Calculated properties

formula; space group; functional; remark; ΔE_f [eV atom⁻¹]; expt.
Cs2TiBr5I; I4mm; DFT-PBEsol; -; -1.6; -
W2RuPt; P4/mmm; MS2; doubtful: it includes the strain energy of another functional's geometry; -0.2; -
Ta2MoVC4; Pmm2; SevenNet-l3i5 (machine-learned potential); -; -0.2; -
ordered Cd0.4Zn0.6S0.8Se0.2; Imm2; DFT-PBEsol; -; -0.7; -
TiSn3C4; P3m1; PET-MAD-S 1.6 (machine-learned potential); -; 0.5; -
KNa2Sb; Fm-3m; RPA@r2SCAN; -; -0.6; -
Ta2N; P-31m; DFT-HSE06; -; -1.0; formation enthalpy -270.7 kJ/mol (298.15 K, combustion bomb calorimetry)
ordered MgSi0.5Ge0.5Sb2; I-4; AM05; -; 0.0; -